DFT results

Task: estimate the r²SCAN+rVV10 result for V<sub>2</sub>Se<sub>3</sub>S (P-6m2, No. 187).
Answer: G-modulus 25.1 GPa, Young's modulus 63.4 GPa, Poisson's ratio ν 0.26, mass per unit volume 5.17 g/cc, inverse volume compressibility 34.9 GPa and universal elastic anisotropy (A<sub>U</sub>) 4.7

Task: estimate the r²SCAN+rVV10 result for C<sub>15</sub>H<sub>9</sub>BrN<sub>2</sub>O (P-1, No. 2).
Answer: hole effective mass m<sub>h</sub>* at 19° from [001] 2.6 m0 and effective mass of holes at 12° to the b-axis 19 m0

Task: estimate the r²SCAN result for TaV<sub>2</sub>W<sub>3</sub>Mo<sub>6</sub> (Cmmm, No. 65).
Answer: imaginary part of the interband dielectric function at 3 eV 22 and imaginary part of the interband dielectric function at 5 eV 20

Task: estimate the r²SCAN with spin–orbit coupling result for Sc<sub>4</sub>Co<sub>3</sub>Ir (Pmmm, No. 47).
Answer: anisotropy constant K 3.03 MJ/m³ and magnetocrystalline energy 0.80 meV per magnetic atom

Task: estimate the r²SCAN result for BaVN<sub>3</sub> (Cmcm, No. 63).
Answer: d<sub>NN</sub>(N–N) 1.33 angstrom, minimum vanadium–nitrogen bond distance d<sub>min</sub> 1.81 angstrom and minimum barium–nitrogen bond distance d<sub>min</sub> 2.85 angstrom

Task: estimate the r²SCAN result for Sr<sub>2</sub>CuSi<sub>2</sub>O<sub>7</sub> (P-42<sub>1</sub>m, No. 113).
Answer: bulk modulus K 96 GPa

Q: What does r²SCAN+rVV10 give for Ba<sub>4</sub>AuAsO (Cmcm, No. 63)?
A: The magnetic moment is 0.0 Bohr magnetons per atom.

Task: estimate the r²SCAN+U shifted to the HSE06 gap result for La<sub>2</sub>CoPdO<sub>6</sub> (P2<sub>1</sub>/c, No. 14).
Answer: n<sub>∞</sub> 2.64, optical permittivity ε<sub>opt</sub> 6.94, refractive index at 589 nm 3.02, zero-frequency electronic birefringence Δn(0) 0.026, birefringence (λ = 589 nm) 0.058 and E<sub>onset</sub> (direct absorption, α = 1/μm) 2.56 eV

Q: What does r²SCAN give for BaAuGa<sub>2</sub> (Cmcm, No. 63)?
A: The calculated E<sub>g</sub>^SOC is 0.00 eV.

Task: estimate the HSE06 result for C<sub>12</sub>H<sub>8</sub>CoN<sub>2</sub>O<sub>6</sub> (C2/c, No. 15).
Answer: calculated direct gap E<sub>g</sub>^dir 2.57 eV

Task: estimate the r²SCAN result for Ho<sub>2</sub>LuN<sub>3</sub> (P-3m1, No. 164).
Answer: n-type DOS effective mass 0.55 m0, effective density of states at the conduction band edge at 300 K 1e+19 per cm³, splitting between the lowest and second-lowest conduction bands 3.61 eV, effective hole mass 0.47 m0, effective hole mass for density of states calculations 1.1 m0 and effective density of states at the valence band edge at 300 K 2.9e+19 per cm³

Task: estimate the r²SCAN result for Sc<sub>4</sub>InSnN (Cmcm, No. 63).
Answer: heat of formation -1.1 eV per atom

Q: What does r²SCAN give for CaYAg<sub>2</sub> (P4/mmm, No. 123)?
A: The minimum yttrium–silver bond distance d<sub>min</sub> is 3.08 angstrom and the minimum calcium–silver bond distance d<sub>min</sub> is 3.26 angstrom.

Task: estimate the r²SCAN result for Y<sub>6</sub>CmO<sub>12</sub> (R-3, No. 148).
Answer: local magnetic moment on Cm 4.57 μ_B

Task: estimate the r²SCAN+U result for BiScCr<sub>2</sub>O<sub>6</sub> (R3, No. 146).
Answer: mean net atomic charge of Bi from Bader analysis 1.98 e, mean net atomic charge of Sc from Bader analysis 2.10 e, mean net atomic charge of Cr from Bader analysis 1.86 e and mean net atomic charge of O from Bader analysis -1.30 e

Task: estimate the r²SCAN+rVV10 result for Sn<sub>2</sub>TeSe<sub>3</sub> (Pmn2<sub>1</sub>, No. 31).
Answer: Sn 5s orbital occupancy per atom 1.3, E<sub>F</sub>-referenced center of mass of the occupied Sn 5s partial DOS -7.79 eV, Sn 5p orbital occupancy per atom 2.1, Te 5s orbital occupancy per atom 1.8, E<sub>F</sub>-referenced center of mass of the occupied Te 5s partial DOS -10.64 eV and Te 5p orbital occupancy per atom 4.2

Task: estimate the r²SCAN+rVV10 result for Cs<sub>2</sub>GdTbTe<sub>4</sub> (P-3m1, No. 164).
Answer: M<sub>tot</sub> (excl. Tb 4f) 0.00 μB per formula unit

Q: What does r²SCAN+rVV10 shifted to the HSE06 gap give for C8H5NiS3Se2 (P21)?
A: The n<sub>∞</sub> is 2.37, the optical permittivity ε<sub>opt</sub> is 5.63, the refractive index at 589 nm is 3.43, the zero-frequency electronic birefringence Δn(0) is 0.956, the birefringence (λ = 589 nm) is 2.932 and the E<sub>onset</sub> (direct absorption, α = 1/μm) is 1.45 eV.

Q: What does r²SCAN give for LaMnGe3 (P63/mmc)?
A: The site-projected magnetic moment of La is -0.03 μ_B, the site-projected magnetic moment of Mn is 3.43 μ_B and the site-projected magnetic moment of Ge is -0.06 μ_B.

Q: What does r²SCAN give for Ag3Au4Ga2 (C2/m)?
A: The EFG V<sub>zz</sub> (Ga) is 4.39 ×10²¹ V/m², the electric field gradient asymmetry η at the gallium nucleus is 0.16, the magnitude of C<sub>Q</sub>(Ga) is 18.1 MHz and the highest NQR transition frequency for Ga is 9.11 MHz.

Task: estimate the r²SCAN+rVV10 result for C9H12BIO5 (P-1).
Answer: mean net atomic charge of C from Bader analysis 0.24 e, mean net atomic charge of H from Bader analysis 0.15 e, mean net atomic charge of B from Bader analysis 2.31 e, mean net atomic charge of O from Bader analysis -1.28 e and mean net atomic charge of I from Bader analysis 0.12 e

Task: estimate the r²SCAN result for Sc<sub>4</sub>Pd<sub>2</sub>ZnGa (R-3m, No. 166).
Answer: heat of formation -0.7 eV per atom

Q: What does r²SCAN give for Sr<sub>9</sub>In<sub>3</sub>N<sub>2</sub> (P-3m1, No. 164)?
A: The bulk modulus K is 29 GPa.

Task: estimate the r²SCAN result for CrPd<sub>6</sub>Te (P4/mmm, No. 123).
Answer: elastic modulus c<sub>11</sub> 199 GPa, elastic modulus c<sub>12</sub> 135 GPa, elastic modulus c<sub>13</sub> 138 GPa, elastic modulus c<sub>33</sub> 185 GPa, elastic modulus c<sub>44</sub> 56.3 GPa and elastic modulus c<sub>66</sub> 57.7 GPa

Q: What does r²SCAN+rVV10 give for Ca<sub>3</sub>AgSn<sub>3</sub>Bi<sub>2</sub> (P-62m, No. 189)?
A: The ħω_p is 4.60 eV, the root-mean-square Fermi velocity is 6.94 ×10⁵ m/s, the λ × ρ<sub>0</sub> is 17.3 ×10⁻¹⁶ Ω m², the smallest principal plasma frequency is 3.99 eV, the largest intraband plasma frequency is 4.87 eV and the resistivity scaling figure of merit ρλ for the best axis is 15.3 ×10⁻¹⁶ Ω m².

Q: What does r²SCAN give for Sc<sub>4</sub>Rh<sub>3</sub>Ag (P4/mmm, No. 123)?
A: The unscreened free-carrier plasma energy ħω_p is 4.50 eV, the lowest unscreened intraband plasma energy over electric-field directions is 4.40 eV, the first (lowest) plasmon energy is 11.30 eV, the localized surface plasmon resonance quality factor −ε<sub>1</sub>/ε<sub>2</sub> at 633 nm is 0.62, the opaque-surface solar absorptance α<sub>sol</sub> is 41 % and the visible transmittance T<sub>vis</sub> at a film thickness of 10 nm is 49 %.

Q: What does r²SCAN give for CrB-type NdGa?
A: The imaginary part of the interband dielectric function at 3 eV is 11 and the imaginary part of the interband dielectric function at 5 eV is 12.

Task: estimate the r²SCAN result for Nb<sub>3</sub>V (Fm-3m, No. 225).
Answer: d<sub>NN</sub>(Nb–Nb) 2.82 angstrom and minimum niobium–vanadium bond distance d<sub>min</sub> 2.82 angstrom

Q: What does r²SCAN+rVV10 give for SrAu<sub>2</sub>BiSb (P2<sub>1</sub>/m, No. 11)?
A: The G-modulus is 21.2 GPa, the Young's modulus is 57.5 GPa, the Poisson's ratio ν is 0.36, the mass per unit volume is 10.2 g/cc, the inverse volume compressibility is 68.1 GPa and the universal elastic anisotropy (A<sub>U</sub>) is 0.49.

Task: estimate the r²SCAN+rVV10 result for Cs<sub>2</sub>CdCl<sub>2</sub>F<sub>2</sub> (I4/mmm, No. 139).
Answer: E above hull 13 meV atom⁻¹, atomization energy per atom 3.46 eV per atom and mass per unit volume 4.50 g/cc

Q: What does r²SCAN+U give for triclinic cobalt metavanadate?
A: The magnetic moment is 0.3 Bohr magnetons per atom.
Measurements on CoV2O6 (P-1) find a saturation moment per atom of 0.3556 μB (single crystal, in a saturating field, magnetisation).

Task: estimate the r²SCAN result for Ni<sub>3</sub>PtN (Pm-3m, No. 221).
Answer: average nickel spin moment with its induced spin polarisation included 0.46 μ_B and average platinum spin moment with its induced spin polarisation included 0.21 μ_B